Simulation summary

| Compound | Symmetry | Case | Functional | Result | observed |
|---|---|---|---|---|---|
| B2 LuAu | - | - | PET-OMat-S (machine-learned potential) | volume per atom 21.9 Å^3/atom | volume = 21.35 Å³/atom (diffraction) |
| VCoSi | F-43m | -2% biaxial strain in the (001) plane | DFT-PBE | calculated band-gap energy 0.46 eV | - |